Calculated properties

Task: estimate the PET-OMat-S+D3(BJ) (machine-learned potential) result for HfSn2S5Se in Cm.
Answer: compression modulus 37 GPa

Task: estimate the PBEsol result for the Au(Pt) defect (next to 3 Ge, 4 Pd and 3 Si) in Pt2Pd2GeSi3 in Pm, no. 6 (doped with 12.5% gold).
Answer: DOS near E_F (about ±0.4 eV) 0.278 states/eV per atom

Task: estimate the MACE-MPA-0 (machine-learned potential) result for the C(N) defect (site 6 of 6) in ordered Ga0.5Al0.5N in Pm, no. 6 (1-in-12 replacement).
Answer: energy of substitution 2.56 eV

Q: What does WC give for the (110) surface plane of HfTiNi2Sn2 in Pmn21, no. 31 (7.6 Å slab)?
A: The vacuum work function is 3.78 eV.

Task: estimate the LDA result for the neutral Mg(Cd) defect in ordered Mg0.5Cd0.5Te in P3m1, no. 156 (36 atoms/cell).
Answer: average outward breathing displacement of the defect's nearest neighbours -0.020 angstrom and greatest distance moved by any host atom 0.025 angstrom

Task: estimate the SCAN result for ordered Zn0.25Hg0.75Te in P-43m, no. 215 (remark: doubtful: it includes the strain energy of another functional's geometry).
Answer: mixing energy relative to HgTe and ZnTe in the F-43m structure 9.475 meV/atom

Q: What does PBEsol give for ZrTaSe2Te2 in P2/m, no. 10?
A: The cell length a is 6.338 angstrom, the unit-cell edge length b is 3.609 angstrom and the length of lattice vector c is 6.566 angstrom.

Task: estimate the PBE result for Re2C in P63/mmc, no. 194.
Answer: cell length a 2.862 angstrom, length of lattice vector c 9.899 angstrom, density ρ 18.19 g/cm³, avg. NN distance r_NN 2.168 angstrom and minimum distance between any two atoms 2.168 angstrom
Experimentally, Re2C (P63/mmc) has a = 2.842, c = 9.858 Å (powder XRD).